rev-vdW-DF2 run on TiMoSi2, (100) film, about 8 Å thick (on the ordered crystal's own axes) finished: electron work function = 4.5 eV
DFT-LDA run on GeSSe (P2/m), freestanding sheet, 2 layers finished: electron work function = 5.7 eV
DFT (PBEsol) run on NbMo2 (P-3m1), substitutional Sn on the Nb site (Sn_Nb), 1 in 9 finished: DOS within ~0.4 eV of EF = 0.874 states/eV per atom
PW91 run on CsCrP2Te7 (C2) finished: max. atomic spin moment ms = 2.961 μ_B
revPBE run on CsRbAgInCl6 (F-43m) (remark: doubtful) finished: harmonic average of the effective mass of holes over crystal directions = 0.798 m_e
r2SCAN meta-GGA run on InAl2P2As (P3m1), substitutional S on the P site (S_P) (next to 4 Al), 1 in 8 finished: computed largest eigenvalue gap in the neighborhood of the Fermi level = 0.777 eV, computed HOMO-LUMO gap = 0.000 eV
DFT (PBEsol) run on Ge4SnSiN8 (Pm) finished: bulk modulus K = 178 GPa
r²SCAN+D3(BJ)-ATM run on As2Te3 (C2/m), freestanding sheet, 2 layers finished: E_vac − E_VBM = 4.8 eV
DFT (PBE) run on Si3C2Ge (C2221), (110) slab, 4.5 Å film (remark: doubtful: it includes the strain energy of another functional's geometry) finished: γ_surf = 1.2 J/m2
DFT (PBEsol) run on GeSc2Se2Te2 (Imm2), (100) slab, 5.6 Å film finished: E_vac − E_VBM = 4.7 eV
PET-OMat-S (machine-learned potential) run on Al4P3As (Amm2), substitutional Te on the As site (Te_As), under -1.2% of biaxial strain in the (001) plane, 1 in 4 finished: energy of substitution = 0.8 eV
DFT (PBE) run on FeCoSi4 (R-3m), (11-20) slab, 7.6 Å film (remark: doubtful) finished: γ_surf = 1.6 J/m2
PET-MAD-S 1.6 (machine-learned potential) run on TiW4 (Fmmm), (010) slab, 4.5 Å film finished: γ_surf = 3.2 J/m2
PBE+D3(BJ) run on As4P (Cm), neutral P-on-As antisite (site 8 of 8), 30-atom cell finished: mean radial shift ⟨Δr⟩ of the defect's first neighbours (negative if inward) = -0.073 Å, largest displacement magnitude among host-lattice atoms = 0.087 Å
DFT (PBE) run on GaAlN2 (P3m1) finished: computed band gap Eg = 3.0 eV
DFT (PBE) run on zircon-type BNbO4, (110) slab, 6.7 Å film finished: E_vac − E_VBM = 7.8 eV
PBE0@PBE run on SrMgF4 (Cmc21), (010) slab, 22.1 Å film finished: computed band gap Eg = 9.2 eV
DFT (PBEsol) run on Al4TeSeS2, freestanding sheet (remark: doubtful) finished: EA = 4.1 eV
PBE+U run on TiO2-II, (001) slab, 4.9 Å film finished: E_vac − E_VBM = 6.7 eV; vs lab value: TiO2 (P42/mnm): ionisation energy = 7.36 eV (single crystal, (001) face, photoelectron spectroscopy)
DFT (PBE) run on LuNi2B2C (I4/mmm), substitutional Cu on the Ni site (Cu_Ni), 10% Cu finished: a-axis length = 3.472 Å, unit cell dimension c = 10.62 Å, average distance from the impurity site to the 4 nearest atoms = 2.160 Å, volumetric strain based on volume per atom = 0.678 %
DFT (PBE) run on ZnSiN2 (R3m), substitutional C on the N site (C_N) (next to 1 Si), 1 in 14 finished: total magnetization of the cell = 0.984 μ_B, max. atomic spin moment ms = 0.199 μ_B
DFT-LDA run on alpha-GeSe (Pnma), sheet, 3 layers finished: computed band gap Eg = 0.9 eV; vs lab value: GeSe (Pnma): band gap = 1.26 eV (nanostructure, 4 layers, diffuse reflectance)
HSE06 hybrid DFT run on NaAgClBr (R3m), (11-20) slab, 6.2 Å film finished: computed lowest direct bandgap = 3.897 eV
HSE06 hybrid DFT run on In5NP3As (Imm2), (010) slab, 8.2 Å film finished: computed band gap Eg = 1.0 eV
MS2 run on Ga4TeSeS2 (Cm), freestanding sheet, 1 layer (remark: doubtful) finished: EA = 3.9 eV
PET-OMat-S (machine-learned potential) run on Al2AsSb (C222), neutral Sb vacancy (site 1 of 2), 24-atom cell, from the pure elements finished: E_f = 3.2 eV
MACE-MPA-0 (machine-learned potential) run on Cu2In2HfSnO8 (Imm2) finished: frequency of the highest optical mode at Γ in the computed cell = 670.6 cm-1
DFT-LDA run on Ta2PdS6 (C2/m), freestanding sheet, 2 layers finished: cleaving energy = 0.3 J/m2
r2SCAN meta-GGA run on PbSb2O6 (P-31m) finished: a-axis length = 5.318 Å, unit cell dimension c = 5.406 Å; vs lab value: a = 5.301, c = 5.379 Å (diffraction)
PET-MAD-S 1.6 (machine-learned potential) run on LiC (Immm) finished: V/N = 12 Å³/atom; vs lab value: volume = 11.99 Å³/atom (diffraction)
HSE06@PBE run on α-quartz SiO2, (0001) slab, 7.3 Å film finished: E_vac − E_VBM = 9.9 eV; vs lab value: SiO2 (amorphous): ionisation energy = 9.4 eV
r2SCAN meta-GGA run on Co5Ge2Si3 (C2/m), (100) slab, 17.9 Å film (remark: doubtful: it includes the strain energy of another functional's geometry) finished: γ_surf = 0.7 J/m2